Calculations on sodium holmium tetrafluoride (space group P3) with HSE06 hybrid DFT yield a formation energy of -3.9 eV/atom. Experiment gives NaHoF4 (alloy, P-6) a formation enthalpy of -2308 kJ/mol (298 K, oxide melt solution calorimetry). Calculations on Y6Co6Ni16Sn (space group Fm-3m) with r2SCAN meta-GGA yield a formation energy of -0.3 eV/atom. Calculations on kieserite-type ZnSeO4·H2O with r2SCAN+rVV10 yield a formation energy of -1.1 eV/atom. Experimentally, it has a formation enthalpy of -983.07 kJ/mol for ZnSeO4(H2O), or -1.1321 eV/atom (298.15 K, solution calorimetry). Calculations on La2NiAs2 (space group P63/mmc) with r2SCAN meta-GGA yield a formation energy of -1.4 eV/atom. Calculations on LaTh2H6 (space group I4/mmm) with r2SCAN+rVV10 yield a formation energy of -0.7 eV/atom. With r2SCAN meta-GGA, we obtain for austenite Mn2NiGa a formation energy of -0.3 eV/atom. Calculations on NbSiCl8 (space group Immm) with r2SCAN+rVV10 yield a formation energy of -1.6 eV/atom. With r2SCAN meta-GGA, we obtain for HoNiSe (space group P63/mmc) a formation energy of -1.1 eV/atom.